First-principles data

Q: What does PET-OMat-S (machine-learned potential) give for Zn$_{2}$SnGeP$_{4}$ (I$\bar{4}$)?
A: The highest Γ-point phonon frequency of the simulation cell is 359.9 cm^-1.

Task: estimate the DFT-r2SCAN result for Zn$_{7}$Se$_{6}$Te (R3m).
Answer: formation enthalpy -0.79 eV atom⁻¹

Q: What does DFT-PBEsol give for HfZrB$_{2}$ (Amm2)?
A: The bulk elastic modulus is 188 GPa.

When unstrained SrCuO2 (Cmcm) is measured, the band gap is 1.42 eV (single crystal, 300 K, polarized absorption).
Q: What does HSEsol give for tetragonal SrCuO$_{2}$ (+0.75% strain applied along the [100] axis)?
A: The theoretical energy gap is 0.00 eV.

Experimentally, AgInO2 (R-3m) has a smallest direct gap of 3.0 eV (3-layer polytype, powder, diffuse reflectance).
Q: What does M08-SO give for delafossite silver indium oxide (R$\bar{3}$m)?
A: The theoretical direct band gap is 5.417 eV.

Task: estimate the DFT-r2SCAN result for Co$_{2}$ZrGe$_{2}$ (I4/mmm).
Answer: unit-cell edge length a 3.794 angstrom, unit-cell edge length c 9.983 angstrom, ρ 8.191 g/cm³, mean distance to the closest neighbouring atom 2.418 angstrom and mean Zr–neighbor distance (16 nearest neighbors) 3.041 angstrom

Task: estimate the GFN1-xTB (tight binding) result for CSi3 (Pmmn).
Answer: volume 16.1 A^3/atom

Task: estimate the r²SCAN+rVV10 result for GeO (germanium monoxide) (P4/nmm).
Answer: volume 13.6 A^3/atom

Q: What does PBEsol+DMFT give for CoNi3 (R-3m) (+0.8% biaxial strain in the (0001) plane)?
A: The maximum long-time d-shell magnetic moment in the paramagnetic phase is 1.029 μB, the maximum instantaneous local moment of a d shell is 1.688 μB and the ratio of the quasiparticle effective mass to the band mass is 2.392.

Q: What does DFT-PBEsol give for Nb$_{5}$TaC$_{3}$N$_{3}$ (P3m1)?
A: The density of states within about 0.4 eV of the Fermi energy is 0.393 states/eV per atom, the G$_{H}$ is 167.9 GPa, the Young's modulus E in the Hill approximation is 430.5 GPa, the elastic modulus C$_{11}$ is 591.5 GPa, the elastic modulus C$_{12}$ is 201.0 GPa and the elastic modulus C$_{13}$ is 184.4 GPa.

Task: estimate the DFT-HSE06 result for LiLuPdSn (F-43m) (remark: without LO-TO splitting).
Answer: maximum zone-center phonon frequency (no LO-TO splitting) 343 cm^-1

Task: estimate the DFT-HSE06 result for CsWBr$_{6}$ (cesium hexabromotungstate(V)) (R$\bar{3}$m).
Answer: volume 37.6 A^3/atom

Q: What does r²SCAN+rVV10 give for Sn$_{3}$GeSe$_{4}$ (Pm) (-1.5% strain applied along the [010] axis)?
A: The unit-cell edge length a is 4.639 angstrom, the b-axis lattice constant is 3.982 angstrom, the unit-cell edge length c is 11.41 angstrom, the ρ is 5.867 g/cm³, the mean distance to the closest neighbouring atom is 2.675 angstrom and the shortest Se–neighbor distance in the first coordination shell is 2.550 angstrom.

Q: What does r²SCAN+D4 give for Sr$_{2}$MgZn (Cmmm)?
A: The density of states within about 0.4 eV of the Fermi energy is 0.759 states/eV per atom.

Q: What does TM give for Mg$_{4}$ZnSSeTe$_{3}$ (Cm) (remark: doubtful: it includes the strain energy of another functional's geometry)?
A: The formation enthalpy is -0.88 eV atom⁻¹.

Q: What does DFT (LDA) give for V$_{2}$RhC (R3m)?
A: The density of states within about 0.2 eV of the Fermi energy is 0.736 states/eV per atom and the avg. Fermi velocity v$_{F}$ is 2.899 10⁵ m/s.

Q: What does r²SCAN+SOC give for Sr$_{2}$PdPtPb$_{6}$ (Amm2)?
A: The density of states within about 0.2 eV of the Fermi energy is 0.351 states/eV per atom.

Task: estimate the DFT-PBEsol result for Nb$_{3}$Au (Pm$\bar{3}$n).
Answer: lowest optical phonon frequency at Γ (imaginary shown as negative) 83.67 cm^-1

Q: What does DFT-PBEsol give for LiAg$_{4}$H$_{5}$ (I4/m) (in the unit cell of LiAg$_{4}$F$_{5}$)?
A: The theoretical energy gap is 0.00 eV.

Q: What does DFT-r2SCAN give for Ta$_{2}$Rh$_{2}$In (I4/mmm)?
A: The volume is 16.9 A^3/atom.

Q: What does r²SCAN+D3(BJ) give for KCN (potassium cyanide) (Pmmn) (shear strain of +2.25% between the [001] and [100] directions) (remark: without LO-TO splitting)?
A: The maximum zone-center phonon frequency (no LO-TO splitting) is 2148 cm^-1.

Q: What does DFT-r2SCAN give for HfZrO$_{4}$ (HZO) (Pc)?
A: The formation enthalpy is -3.77 eV atom⁻¹.

Q: What does DFT-PBEsol give for TiVGe (Ima2)?
A: The lowest optical phonon frequency at Γ (imaginary shown as negative) is 126.6 cm^-1, the total EPC strength λ is 0.340 and the electronic mean free path ℓ at room temperature is 3.537 nm.

Q: What does r²SCAN+D3(BJ) give for Ca$_{2}$SrZr$_{2}$O$_{7}$ (I4/mmm)?
A: The directional harmonic mean hole mass ⟨1/m$_{h}$*⟩⁻¹ is 1.383 m0.